- B2O3 (C2): a learned potential, on a structure that the potential relaxed and DFT didn't volume of the MLFF-optimized structure without DFT optimization 11.98 Å^3/atom, formation energy from a machine-learning potential on its own relaxed structure without DFT relaxation -2.653 eV atom⁻¹, ML-potential decomposition energy (negative if stable, structure relaxed by the potential and not by DFT) 33 meV per atom [experiment: B2O3 (P3121): volume 9.05 Å³/atom (diffraction); B2O3 (phase not stated): formation enthalpy -1272.8 kJ/mol, or -2.6383 eV/atom (298 K)]
- LaCuN2 (P4/mmm): a learned potential, on a structure that the potential relaxed and DFT didn't volume of the MLFF-optimized structure without DFT optimization 13.53 Å^3/atom, formation energy from a machine-learning potential on its own relaxed structure without DFT relaxation -0.301 eV atom⁻¹, ML-potential decomposition energy (negative if stable, structure relaxed by the potential and not by DFT) 433 meV per atom